Computed values

In the lab, WO3 (hexagonal, P6/mmm) shows a band gap of 2.74 eV (nanostructure, UV-vis diffuse reflectance).
Task: estimate the DFT (PBEsol) result for hexagonal tungsten trioxide in P6/mmm, no. 191 (at 8 GPa).
Answer: calculated band gap 0.7 eV

As measured, NbCo2 (MgCu2 type, Fd-3m) at ambient pressure has a band gap of 0 eV (a metal, no gap).
Q: What does AM05 give for C36 Laves phase NbCo₂ (at 20 GPa)?
A: The calculated band gap is 0.0 eV.

Task: estimate the GFN1-xTB (tight binding) result for ordered In₀.₅Ga₀.₅N in R3m, no. 160.
Answer: lowest optical phonon at the zone centre (negative if imaginary) 77.29 cm⁻¹

Task: estimate the MACE-MPA-0 (machine-learned potential) result for Ba1 Hf2 O6 Sn1 in Pmm2, no. 25 (+1.6% biaxial strain in the (001) plane, other dimensions held).
Answer: energy relative to the unstrained cell 8.089 meV/atom and mean in-plane stress, positive in tension 5.258 GPa

Task: estimate the PET-OMat-S (machine-learned potential) result for Ni2 Pd1 Pt1 in I4̄m2, no. 119.
Answer: volume 13 Å³ per atom

Q: What does rev-vdW-DF2 give for Cs4 I12 Sn1 Zr1 in R3̄m, no. 166 (+2.25% biaxial strain in the (11-20) plane)?
A: The mean electron mass is 0.48 electron masses.

Task: estimate the PET-OMat-S (machine-learned potential) result for ordered Ge₀.₁₂₅Sn₀.₈₇₅ in P4̄3m, no. 215 (-1.6% uniaxial strain along [110]).
Answer: volume 35 Å³ per atom

Q: What does r2SCAN meta-GGA give for Hf1 Mo2 N3 in P6̄m2, no. 187 (+1.2% biaxial strain in the (0001) plane)?
A: The strain normal to the (0001) plane is -0.755 %.

Task: estimate the DFT (PBEsol) result for ordered Hf₀.₂₅Zr₀.₇₅O₂ in P4̄m2, no. 115 (+2.4% uniaxial strain along [110]) (remark: doubtful).
Answer: hole mass (harmonic mean over directions) 1.385 m_e

Task: estimate the DFT (PBEsol) result for 1T-palladium ditelluride (-3% biaxial strain in the (0001) plane).
Answer: lowest optical phonon at the zone centre (negative if imaginary) 88.56 cm⁻¹

Task: estimate the PET-OMat-S (machine-learned potential) result for Ti1 W4 in R3̄m, no. 166.
Answer: bulk modulus 252 GPa

Task: estimate the DFT (PBEsol) result for Ag1 Co1 Ge2 in Pmn2₁, no. 31 (at 3 GPa).
Answer: longest distance from Ag to its first shell of neighbours 2.820 Å and change in volume -2.312 %

Q: What does MACE-MPA-0 (machine-learned potential) give for Pt3RhAl4 in R3?
A: The bulk modulus is 185 GPa.

Q: What does PBE+D3(BJ) give for Hf1 S1 Se3 Sn1 in P3m1, no. 156 (remark: doubtful: the gap is so narrow that the bands may be inverted)?
A: The mean electron mass is 0.37 electron masses.

Q: What does DFT (PBE) give for MnP-type palladium monogermanide in Pnma, no. 62 (-1.5% uniaxial strain along [001])?
A: The longest distance from Ge to its first shell of neighbours is 2.999 Å and the mean transverse strain is 0.621 %.

Task: estimate the DFT-LDA result for Ga1 Rh1 Ti2 in Pmmm, no. 47 (remark: doubtful: it includes the strain energy of another functional's geometry).
Answer: energy of formation -0.6 eV per atom